DFT-LDA run on monoclinic InS [C2/m] finished: average volume per atom = 22.2 Å³/atom; vs lab value: InS (Pnnm): volume 23.29 Å³/atom (diffraction)
DFT (PBE) run on rhombohedral Al2PAs [R3m], (0001) in-plane biaxial strain of -1.2% finished: average volume per atom = 21.8 Å³/atom
rigid-ion Morse (force field) run on rhombohedral MgScAlO4 [R3m], at a pressure of 8 GPa finished: average volume per atom = 10.3 Å³/atom
PET-OMat-S (machine-learned potential) run on wurtzite AlN [P6_3mc], (11-20) in-plane biaxial strain of +1.6% finished: average volume per atom = 10.9 Å³/atom; vs lab value: unstrained AlN (P63mc): volume 10.43 Å³/atom (diffraction)
PBE+D3(BJ) run on monoclinic W4Se5Te3 [Cm] finished: average volume per atom = 21.6 Å³/atom
DFT (PBEsol) run on Hf3Zr2C5 [R-3m], +1% uniaxial strain along [0001] finished: average volume per atom = 12.5 Å³/atom
PET-OMat-S+D3(BJ) (machine-learned potential) run on Ba2ZrPbO6 [P4/mmm] finished: average volume per atom = 15.5 Å³/atom
DFT (PBEsol) run on NbSiC2 [P3m1], +0.75% uniaxial strain along [1-100] finished: average volume per atom = 12.1 Å³/atom
PET-MAD-S 1.6 (machine-learned potential) run on Y2AlN3 [Immm] finished: average volume per atom = 12.7 Å³/atom
MACE-MPA-0 (machine-learned potential) run on orthorhombic NiRh2 [Immm] finished: average volume per atom = 13.3 Å³/atom
PET-OMat-S (machine-learned potential) run on orthorhombic ZrTi2N3 [Immm], (010) in-plane biaxial strain of +0.5% finished: average volume per atom = 10.6 Å³/atom
optB88-vdW run on 4H-SnS2 finished: average volume per atom = 23.5 Å³/atom